Simulation summary

Q: What does r²SCAN give for sodium manganese plutonium sulfide (Na3MnPu3S8) (R-3m, no. 166)?
A: The mean atomic volume is 23.9 Å3/atom.

Task: estimate the r²SCAN result for RbIF4 (C2/c, no. 15).
Answer: mean atomic volume 19.9 Å3/atom

Task: estimate the r2SCAN+rVV10 result for potassium plutonium tin bromide (KPu2SnBr8) (P2/m, no. 10).
Answer: mean atomic volume 35.9 Å3/atom

Q: What does r²SCAN give for the La-Ru-Ga compound La2Ru3Ga9 (Cmcm, no. 63)?
A: The mean atomic volume is 17.6 Å3/atom.

Q: What does r²SCAN give for YW2Si2C (P4/mmm, no. 123)?
A: The mean atomic volume is 15.6 Å3/atom.

Q: What does r2SCAN+rVV10 give for CsTcHCl6 (Cm, no. 8)?
A: The mean atomic volume is 27.7 Å3/atom.

Task: estimate the r²SCAN result for the Rh-Pt-Sn compound Rh6PtSn (C2/m, no. 12).
Answer: mean atomic volume 14.6 Å3/atom

Q: What does r²SCAN give for sodium silver uranium sulfide (NaAg2US4) (I-4m2, no. 119)?
A: The mean atomic volume is 20.7 Å3/atom.

Experiment gives Li8Pb3 (R-3m) a volume of 19.03 Å³/atom (diffraction).
Q: What does r²SCAN give for the Li-Pb compound Li8Pb3 (R-3m, no. 166)?
A: The mean atomic volume is 18.9 Å3/atom.

Q: What does r²SCAN give for Sr2Cu3AgGa4 (P-4m2)?
A: The mean atomic volume is 19.4 Å3/atom.

Q: What does r2SCAN+U give for calcium manganese iridium oxide (Ca3Mn2Ir2O12) (P1, no. 1)?
A: The mean atomic volume is 11.3 Å3/atom.

Task: estimate the r²SCAN result for Mo3AlB4 (Pmmm).
Answer: mean atomic volume 10.2 Å3/atom

In experiments on Na2Cu3(SeO3)4·4H2O (P21/c), the volume is 11.22 Å³/atom (296 K, diffraction).
Task: estimate the r²SCAN result for Na2Cu3(SeO3)4·4H2O (P21/c, no. 14).
Answer: mean atomic volume 11.1 Å3/atom

Q: What does r2SCAN+U+rVV10 give for potassium cobalt scandium bromide (KCoScBr6) (C2, no. 5)?
A: The mean atomic volume is 31.1 Å3/atom.

Task: estimate the r2SCAN+rVV10 result for K4Tb3ErSe8 (R-3m).
Answer: mean atomic volume 28.5 Å3/atom

Q: What does r²SCAN give for the Mn-Ni-Pt compound MnNi4Pt (Cmmm, no. 65)?
A: The mean atomic volume is 11.9 Å3/atom.

Task: estimate the r2SCAN+U result for cesium potassium iron fluoride (Cs2KFeF6) (Fm-3m, no. 225).
Answer: mean atomic volume 18.5 Å3/atom

Task: estimate the r²SCAN result for gold rhodium fluoride (AuRhF6) (R-3, no. 148).
Answer: mean atomic volume 13.0 Å3/atom

Q: What does r2SCAN+rVV10 give for ordered Ta0.25Nb0.75Se2 (R-3m, no. 166)?
A: The mean atomic volume is 22.6 Å3/atom.

Task: estimate the r2SCAN+rVV10 result for CsGeSbTe3 (P21/m).
Answer: mean atomic volume 37.9 Å3/atom

Q: What does r2SCAN+rVV10 give for potassium silver lead iodide (KAgPb2I6) (R3, no. 146)?
A: The mean atomic volume is 41.1 Å3/atom.

Q: What does r²SCAN give for Sr2RhIr3Si4 (P-4m2)?
A: The mean atomic volume is 17.6 Å3/atom.

Task: estimate the r²SCAN result for barium indium protactinium oxide (Ba3In2PaO9) (P-3m1, no. 164).
Answer: mean atomic volume 15.7 Å3/atom

Q: What does r2SCAN+rVV10 give for strontium protactinium chloride (Sr2PaCl8) (C2/m, no. 12)?
A: The mean atomic volume is 29.6 Å3/atom.